SnSSe in C2 was studied in HSE06 hybrid DFT, where its computed maximum bandgap in the neighbourhood of the Fermi energy equals 2.379 eV and its computed HOMO-LUMO gap equals 2.379 eV. In experiments on SnSSe (alloy, P-3m1), the band gap is 1.59 eV (nanostructure, diffuse reflectance).
Within MS-PBEl, the (1 1 0) TaNbCrRu surface in P4mm (thickness t = 4.4 Å) is found to have an electron work function of 4.36 eV.
The (1 1 1) surface plane of dimagnesium silicide (Mg2Si) in Fm-3m (thickness t = 11.0 Å) was studied in GGA-PBEsol, where its ionization potential equals 3.37 eV.
Within DFT-LDA, InGaSe3 in Cc is found to have a hole effective mass (harmonic mean over directions) of 0.263 m_0.
Within r2SCAN meta-GGA, a neutral vacancy on the Sb sublattice (VSb) (next to 2 Al and 2 Ga) in ordered Ga0.5Al0.5Sb in P-4m2 (48-atom supercell) is found to have a mean outward relaxation of the nearest neighbours around the defect of -0.260 Å and a displacement d_max of the most displaced host atom of 0.392 Å.
Within DFT-LDA, the neutral S self-interstitial (S_i) in TaNb4Se2S2 in C2/m (27-atom supercell) is found to have a D(E) averaged from about 0.4 eV below to about 0.4 eV above EF of 0.514 states/eV per atom.
the (1 0 0) Nb6NiCu surface in I4/mmm (thickness t = 4.6 Å) was studied in HISS, where its computed band gap equals 0.00 eV.
Within r2SCAN+D3(BJ)-ATM, a neutral vacancy on the As sublattice (VAs) (site 2 of 5) in ordered GaP0.375As0.625 in Cm (32-atom supercell, referenced to the pure elements) is found to have a formation energy E_f of 3.49 eV.
Within GGA-PBEsol, molybdite (molybdic anhydride) is found to have a computed maximum bandgap in the neighbourhood of the Fermi energy of 1.988 eV and a computed HOMO-LUMO gap of 1.988 eV. Experiment gives MoO3 (Pnma) a band gap of 2.9 eV (direct).
Mo substituting for Ta in TaCoSi in F-43m (1 in 8) was studied in DFT-LDA (remark: doubtful), where its net spin magnetisation per cell equals 0.000 Bohr magnetons and its maximum local spin moment equals 0.000 Bohr magnetons.
Within r2SCAN meta-GGA, NbWV2S5Te3 in Pm is found to have a D(E) averaged from about 0.4 eV below to about 0.4 eV above EF of 0.364 states/eV per atom, a near-EF spin polarization of -37.80 % and a maximum local spin moment of 1.242 Bohr magnetons.
A Cd substitutional on Mg (CdMg) in Mg2Pt9Sb in P4/mmm (1 in every 8 substituted) was studied in PET-OMAD-S (machine-learned potential), where its ΔE_sub equals 1.56 eV.
Rb2K2BeAs2 in R-3m was studied in mBEEF, where its average electron effective mass equals 0.31 m_0.
Cr4CuTe8 in F-43m was studied in r2SCAN meta-GGA, where its D(E) averaged from about 0.4 eV below to about 0.4 eV above EF equals 0.365 states/eV per atom, its near-EF spin polarization equals 18.93 % and its maximum local spin moment equals 3.167 Bohr magnetons.
A Ca substitutional on Mg (CaMg) in SrMg2Rh in Cmcm (1 in every 16 substituted) was studied in HSE06 hybrid DFT, where its D(E) averaged from about 0.4 eV below to about 0.4 eV above EF equals 0.422 states/eV per atom.
A neutral vacancy on the Ir sublattice (VIr) (site 4 of 5) in ScHf3Ir12 in P4/mmm (32-atom supercell, referenced to the pure elements) was studied in r2SCAN+D3(BJ)-ATM (remark: doubtful), where its formation energy E_f equals 2.47 eV.